Crystal & Space group & System & Theory & Remark & Calculated smallest direct gap [eV] & experiment \\
\hline
(010)-oriented ordered In$_{0.5}$Ga$_{0.5}$P surface & Cm & 4.0 Å film & r2SCAN+SOC & - & 2.393 & bulk In0.5Ga0.5P (alloy, F-43m): band gap 1.98 eV \\
BaCu$_{2}$Te$_{2}$ (barium copper telluride) & Pnma & (010) slab, 6.6 Å film & HSE06 hybrid DFT & - & 1.713 & - \\
ordered Sn$_{0.8}$Ge$_{0.2}$Te & I4 & - & HSE06 hybrid DFT & - & 0.736 & - \\
(110)-oriented ordered Mg$_{0.5}$Cd$_{0.5}$Te surface & Pmn2$_{1}$ & 11.9 Å film & HSE06 hybrid DFT & - & 2.603 & - \\
Cd3ZnS3Te & P3m1 & (11-20) surface, 10.3 Å film & HISS & - & 2.396 & - \\
CdHg2S3 & Cmc21 & (100) surface, 18.6 Å film & HISS+SOC & - & 1.960 & - \\
indium(III) antimonide (InSb) & P4$_{2}$/mnm & - & r2SCAN meta-GGA & doubtful: the gap is so narrow that the bands may be crossed or inverted & 0.097 & InSb (zinc blende, F-43m): band gap 0.24 eV \\
(100)-oriented Sc$_{4}$GeO$_{8}$ surface & C2/m & 15.1 Å film & HSE06 hybrid DFT & - & 4.988 & - \\